formula	symmetry	case	theory	remark	result	experimental value
Ca6SnPbO2	Fm-3m	-	DFT (PBE)	-	bulk modulus B 53 GPa	-
Cs6Ni2O5	C2/m	-	PBE+U	-	net magnetization 0.00 μB/atom	-
SrCaO2	R-3m	ε_[0001] = -1.2%, uniaxial	rigid-ion Morse (force field)	-	strain energy 0.711 meV atom⁻¹; uniaxial normal stress (compression negative) -1.195 GPa	-
Ca2CoAg	P4/mmm	-	DFT (PBEsol)	-	electronic density of states near the Fermi level (within about 0.2 eV) 0.987 states/eV per atom; mean magnitude of the group velocity on the Fermi surface 2.590 10⁵ m/s; spin polarization near EF -62.89 %; highest spin moment of any atom 0.950 Bohr magnetons	-
Ga4TeSeS2	P3m1	-	vdW-DF2	doubtful: the gap is so narrow that the bands may be inverted	hole effective mass (harmonic mean over directions) 0.247 m0	-
SiSSe	P3m1	in the GeSSe lattice	optB88-vdW	-	C33 23.87 GPa; C44 12.12 GPa	-
HgZnSn2O6	R3	-	SevenNet-0 (machine-learned potential)	-	minimum optical phonon frequency ω_min at the Γ point (imaginary modes negative) 60.74 1/cm	-
Cs2TaNbO6	Pmm2	-	HSE06@PBE	-	theoretical energy gap 3.84 eV	-
L12 LuAl3	Pm-3m	-	MACE-MPA-0 (machine-learned potential)	-	V/N 18.5 Å³ per atom	-
ScAlAs2	P4/mmm	-	DFT (r2SCAN)	-	mean magnitude of the group velocity on the Fermi surface 6.573 10⁵ m/s	-
BaScAg2Sb4	P4mm	-	PET-OMAD-S (machine-learned potential)	-	bulk modulus B 55 GPa	-
WMoRu6	P-6m2	-4.5% biaxial strain in (11-20), no Poisson relaxation	DFT (PBE)	-	mean NN distance 2.595 Å; shortest center-to-vertex distance in the Mo coordination polyhedron 2.595 Å; maximum first-shell Mo–neighbour separation r_max 2.749 Å	-
In4SeS3	P1	biaxially strained by +0.75% in the (001) plane	PBEsol+D3	-	theoretical energy gap 1.18 eV	-
In2AlP2Sb	Imm2	ε_[001] = +2%, uniaxial	DFT (PBE)	-	theoretical min. direct gap 0.209 eV	-
Mg3Bi	Pm-3m	-	DFT (PBEsol)	-	electronic density of states near the Fermi level (within about 0.2 eV) 0.378 states/eV per atom; C11 54.57 GPa; C12 37.30 GPa	-
In8N5As3	Pm	-	PET-OMat-S (machine-learned potential)	-	V/N 20.3 Å³ per atom	-
Sn3GeO4	Cm	external pressure of 8 GPa	GLLB-SC	-	me* 0.27 m0	-
Mn4V2O13	Fmmm	-	PBE+U	-	net magnetization 0.63 μB/atom	-
CoNiAl2	P4/mmm	-	MS2	-	electronic density of states near the Fermi level (within about 0.2 eV) 0.274 states/eV per atom; mean magnitude of the group velocity on the Fermi surface 7.182 10⁵ m/s; spin polarization near EF 25.63 %; highest spin moment of any atom 1.024 Bohr magnetons	-
SrTiO3	Amm2	-	PET-OMat-S (machine-learned potential)	-	V/N 12.4 Å³ per atom	SrTiO3 (Pm-3m): volume = 11.91 Å³/atom (diffraction)
InGaAl4N6	Cm	-	DFT (PBE)	-	theoretical energy gap 2.45 eV	-
HfSnS4	P3m1	biaxially strained by -1% in the (0001) plane	PBE0	-	theoretical min. direct gap 3.330 eV	-
TaSbCl	P3m1	-	vdW-DF-cx	-	electronic density of states near the Fermi level (within about 0.2 eV) 0.427 states/eV per atom; mean magnitude of the group velocity on the Fermi surface 5.315 10⁵ m/s	-
Fe2CoPd	P4/mmm	-	DFT (r2SCAN)	-	net magnetization 2.08 μB/atom	-
CaMnO3	Pm-3m	-	mBJ	-	highest spin moment of any atom 2.453 Bohr magnetons	CaMnO3 (Pnma): ordered moment = 2.6 μB (for Mn)
SnGeS2	Cm	-	revPBE	-	theoretical min. direct gap 0.343 eV	-
Y2FeAlO6	Fm-3m	external pressure of 5 GPa	DFT (PBE)	-	electronic density of states near the Fermi level (within about 0.2 eV) 0.383 states/eV per atom; spin polarization near EF -99.99 %; highest spin moment of any atom 0.806 Bohr magnetons	-
HfZr3O8	Pmmm	external pressure of 3 GPa	optB86b-vdW	-	me* 0.83 m0	-
Fe3Au	Pm-3m	-	DFT (r2SCAN)	-	bulk modulus B 156 GPa	-
TiSiC2	P6_3mc	-	PET-OMat-S (machine-learned potential)	-	V/N 11.9 Å³ per atom	-
cubic BaZrO3	Pm-3m	-	MACE-MPA-0 (machine-learned potential)	-	formation energy from the elements -3.38 eV/atom	formation enthalpy = -3.688 eV/atom (cubic perovskite, powder, 298.15 K, bomb calorimetry)
Ti3VO6	Pm	ε_[010] = -1%, uniaxial	DFT (PBEsol)	-	V/N 10.4 Å³ per atom	-